First-principles data

compound & space group & functional & cell volume per atom [Å³/atom] & experiment \\
\hline
BaZn2Si2 & I4/mmm & r2SCAN meta-GGA & 20.4 & - \\
bcc Se & Im-3m & GGA-PBE & 20.3 & Se (P21/c): volume 29.81 Å³/atom (299 K, diffraction) \\